We ran DFT-HSE06 on Sr2SbBr (I41/amd) and found that its ΔH_f is -1.66 eV per atom.
When ScTi2B6 (P6/mmm) (on the lattice of ScV2B6) is calculated with DFT-HSE06, the density of electronic states g(E) within roughly 0.2 eV on either side of the Fermi level is 0.141 states/eV per atom.
When CaCoAlSi2 (I-4m2) is calculated with DFT-PBEsol, the mean atomic volume is 15.9 Å³ per atom.
When TiSi2C3 (P3m1) is calculated with DFT-PBEsol, the bulk modulus is 201 GPa.
We ran DFT-PBEsol on rubidium hydrosulfide (Cmcm) (at 3 GPa, started as Ama2) and found that its lowest zone-center optical phonon frequency (negative if imaginary) is 55.33 cm⁻¹, its average high-frequency dielectric constant is 3.405 and its static refractive index n(0) averaged over directions is 1.845.
When Cd3InAlS6 (R3m) is calculated with rVV10, the C44 is 12.37 GPa and the Hill-averaged Poisson ratio is 0.398.
When N2IBrCl2 (P-1) is calculated with HSE06+D3(BJ), the mean atomic volume is 29.5 Å³ per atom.
When RbCoSe2 (I-4m2) is calculated with HISS, the computed band gap is 0.00 eV.
We ran BEEF-vdW on Nb2Co (I4/mcm) and found that its lowest zone-center optical phonon frequency (negative if imaginary) is 135.6 cm⁻¹.
We ran DFT-HSE06 on MgAl2TiO6 (R3) (-2.4% uniaxial strain along [0001]) and found that its computed direct gap E_g,dir is 5.258 eV, its E_strain is 5.554 meV per atom and its uniaxial normal stress (compression negative) is -7.989 GPa.
When MgTaIr2 (Fm-3m) is calculated with DFT (LDA), the mean atomic volume is 15.0 Å³ per atom.
When AlB3N4 (P-43m) is calculated with PET-OMAD-S (machine-learned potential), the mean atomic volume is 7.0 Å³ per atom.
We ran optB88-vdW on Pt4S2Se5Te (P3m1) (+1% biaxial strain in the (0001) plane) and found that its density of electronic states g(E) within roughly 0.4 eV on either side of the Fermi level is 0.279 states/eV per atom.
We ran DFT-PBEsol on hcp platinum (P63/mmc) and found that its mean atomic volume is 15.1 Å³ per atom. When Pt (Fm-3m) is measured, the volume is 15.08 Å³/atom (diffraction).
When Ba2NiAuAs2 (P-6m2) is calculated with DFT-r2SCAN, the ΔH_f is -0.92 eV per atom.
We ran DFT-PBEsol on CsGaBr3 (P-1) (remark: doubtful) and found that its cell parameter a is 6.557 angstrom.
We ran AM05 on MgZnRh2N2 (P4/mmm) (remark: doubtful: it includes the strain energy of another functional's geometry) and found that its ΔH_f is 0.02 eV per atom.
When Cu6SnWSe4S4 (Imm2) is calculated with vdW-DF3-opt1, the mean atomic volume is 20.7 Å³ per atom.
We ran DFT (LDA) on Ge4STe3 (R-3m) and found that its bulk modulus is 61 GPa.
When half-Heusler TiCoAs (at 16 GPa) is calculated with DFT-r2SCAN, the computed direct gap E_g,dir is 2.405 eV.
When Mg5ZnS3Se3 (R3) is calculated with DFT-PBEsol, the harmonic mean of the directional hole effective masses is 0.618 mₑ.
We ran DFT-PBEsol on Mg3RhAl3Si2 (P-62m) and found that its computed band gap is 0.00 eV.
We ran DFT-PBEsol on Cs2KRhF6 (Fm-3m) (remark: without LO-TO splitting) and found that its highest optical phonon frequency at Γ is 531 cm⁻¹.
When α-PbO2-type germania (Pbcn) (+1.5% biaxial strain in the (001) plane) is calculated with LAK, the E_strain is 5.196 meV per atom and the mean in-plane stress (negative in compression) is 7.038 GPa.
When HfOI2 (Cm) is calculated with r2SCAN+D3(BJ), the computed band gap is 1.44 eV.
We ran DFT-r2SCAN on Na2CaSnSTe3 (Cm) (+2% biaxial strain in the (100) plane) and found that its mean atomic volume is 38.0 Å³ per atom.
We ran DFT-PBEsol on Ca2PdAu (Fm-3m) (remark: without LO-TO splitting) and found that its highest optical phonon frequency at Γ is 215 cm⁻¹.
When MgLu3O (Pm-3m) is calculated with LAK, the mean atomic volume is 21.1 Å³ per atom.
We ran DFT-HSE06 on Al2In2PAsSb2 (Fmm2) (-1% uniaxial strain along [100]) and found that its mean atomic volume is 27.8 Å³ per atom.
We ran rev-vdW-DF2 on InAg (P63/mmc) and found that its mean atomic volume is 23.4 Å³ per atom.
We ran DFT-HSE06 on LaLu3Se4F4 (Imm2) and found that its average distance from La to its 3 nearest neighbors is 2.437 angstrom.
We ran AFQMC on germanium monosulfide (P21/m) and found that its crystal binding energy relative to isolated atoms is 3.693 eV per atom. When GeS (Pnma) is measured, the cohesive energy is 715 kJ/mol (heats of formation).